First-principles data

According to PET-MAD-S 1.6 (machine-learned potential), Na2MgZn (P6_3/mmc, hexagonal) has a shear modulus (Hill average) of 6.85 GPa, a Young's modulus (Hill average) of 18.42 GPa, an elastic constant C11 of 32.56 GPa, an elastic constant C12 of 23.76 GPa, an elastic constant C13 of 12.26 GPa and an elastic constant C33 of 23.52 GPa. At the MACE-MPA-0 (machine-learned potential) level, Fe5Co3 (C2/m, monoclinic) ((001) plane strained biaxially by +2.4%, remaining dimensions unchanged) shows an energy relative to the unstrained cell of 19.13 meV/atom and a mean in-plane stress, positive in tension of 10.35 GPa. According to DFT (PBEsol), CsAuBr2Cl (Cm, monoclinic) (biaxially strained by -1% in the (100) plane) has a lattice constant a of 10.73 Å, a lattice constant b of 10.63 Å, a lattice constant c of 7.622 Å, a density of 5.531 g/cm³, a mean distance to the nearest neighbour of 2.681 Å and a shortest distance from Cs to its first shell of neighbours of 3.728 Å. According to DFT (PBEsol), pyrochlore Lu2Zr2O7 (Fd-3m) has a density of 7.726 g/cm³, a mean distance to the nearest neighbour of 2.116 Å, a lattice constant a of 10.35 Å and a mean distance from the Lu site to its 8 nearest neighbours of 2.392 Å. At the PET-OMAD-S (machine-learned potential) level, simple cubic Bi (Pm-3m, cubic) shows a volume of 33.3 Å³/atom. When Bi (R-3m) is measured, the volume is 35.07 Å³/atom (78 K, diffraction). At the PBE+U level, EuPtSn (Pnma, orthorhombic) shows a lattice constant a of 7.640 Å, a lattice constant b of 4.734 Å and a lattice constant c of 8.094 Å. At the PBE+D3 level, Na2CuF4 (P2_1/c, monoclinic) (remark: doubtful) shows a mean electron mass of 4.43 m_e. According to DFT (PBEsol), delta′-Ti2N (I41/amd) (+3% biaxial strain in the (001) plane) has a density of states at the Fermi level of 0.505 states/eV per atom, an energy relative to the unstrained cell of 30.18 meV/atom and a mean in-plane stress, positive in tension of 12.12 GPa. According to rev-vdW-DF2, A15 V3Ge (Pm-3n) has a density of states within about 0.2 eV of the Fermi level of 1.571 states/eV per atom. According to WC, rocksalt CaTe (+1% axial strain in the [001] direction) has an energy relative to the unstrained cell of 0.833 meV/atom and a uniaxial stress, positive in tension of 0.845 GPa. At the WC level, CaPbHf2O6 (Pmm2, orthorhombic) (remark: doubtful) shows a mean electron mass of 0.87 m_e. At the r2SCAN meta-GGA level, proustite Ag3AsS3 (biaxially strained by -2.4% in the (0001) plane) shows a computed smallest direct gap of 1.621 eV. Measurements on unstrained Ag3AsS3 (R3c) find a smallest direct gap of 2.17 eV (optical absorption). According to DFT (PBE), LaB2 (P6/mmm, hexagonal) (biaxially strained by +3% in the (11-20) plane) has a lowest optical phonon at the zone centre (negative if imaginary) of 251.2 cm⁻¹. According to PET-OMAD-S+D3(BJ) (machine-learned potential), CdZnBr2I2 (Pmm2) has a bulk modulus of 20 GPa. At the DFT (PBE) level, CaSrSn2O6 (P4/mmm) (remark: doubtful: it includes the strain energy of another functional's geometry) shows an energy of formation of -1.99 eV/atom. According to BLYP, a nanosheet of VReS4 (under an in-plane biaxial strain of -2%) has an electron affinity of 4.02 eV. At the r²SCAN+D3(BJ) level, In2GaSb3 (Cm, monoclinic) (remark: doubtful: it includes the strain energy of another functional's geometry) shows an energy of formation of -0.17 eV/atom. According to rVV10, a nanosheet of MoW2S3Se3 (remark: doubtful: it includes the strain energy of another functional's geometry) has an energy of formation of -0.57 eV/atom. At the r²SCAN+rVV10 level, WMoS2Te2 (P-6m2, hexagonal) (remark: doubtful) shows an elastic constant C44 of 17.16 GPa and a Poisson's ratio (Hill average) of 0.204. According to DFT (PBE), NbVN2 (Pmm2) has a longest distance from N to its first shell of neighbours of 2.189 Å. At the DFT (PBE) level, CuHfN2 (P3m1, trigonal) (-3% axial strain in the [0001] direction) shows a mean transverse strain of 0.728 %. At the DFT (PBE) level, BaSrTi2O6 (P4mm) (+0.8% biaxial strain in the (001) plane) shows a volume of 12.9 Å³/atom. At the PW91 level, chalcopyrite CuAlS2 (+2% axial strain in the [001] direction) shows a computed smallest direct gap of 1.628 eV. Measurements on unstrained CuAlS2 (chalcopyrite, I-42d) find a band gap of 3.5 eV (298 K). According to r²SCAN+D3(BJ), LaAgTa2O7 (I-4m2) (-1% uniaxial strain along [110]) has a mean electron mass of 0.54 m_e. At the WC level, a nanosheet of BiSbSe3 (under an in-plane biaxial strain of +1.2%) (remark: doubtful: it includes the strain energy of another functional's geometry) shows an energy relative to the unstrained cell of 2.030 meV/atom. According to DFT (PBEsol), MnFe2Pd3Ni6 (Pm, monoclinic) (+1.5% axial strain in the [001] direction) has a net moment of 1.19 μB/atom. At the DFT (PBE) level, LaHgAl3 (I4mm, tetragonal) (remark: doubtful) shows a density of states within about 0.2 eV of the Fermi level of 0.395 states/eV per atom. At the GW (G₀W₀@PBE) level, hexagonal CsMgCl3 (biaxially strained by -3.6% in the (0001) plane) shows a computed band gap of 7.87 eV. Measurements on unstrained CsMgCl3 (P63/mmc) find a band gap of 8.5 eV. According to DFT (PBEsol), hexagonal La2O3 (P-3m1, trigonal) ((0001) plane strained biaxially by -3%, remaining dimensions unchanged) has a hole mass (harmonic mean over directions) of 1.216 m_e, an energy relative to the unstrained cell of 34.85 meV/atom and a mean in-plane stress, positive in tension of -12.21 GPa. According to DFT (PBE), MnAs2O6 (P-31m, trigonal) has a computed band gap of 0.52 eV. At the r2SCAN meta-GGA level, Cd3BiNAs2 (P-6m2, hexagonal) (at 6 gigapascals) shows a density of states within about 0.2 eV of the Fermi level of 0.156 states/eV per atom. At the PET-OMAD-S (machine-learned potential) level, Ag6InSn (P4/mmm, tetragonal) shows an energy of formation of -0.04 eV/atom.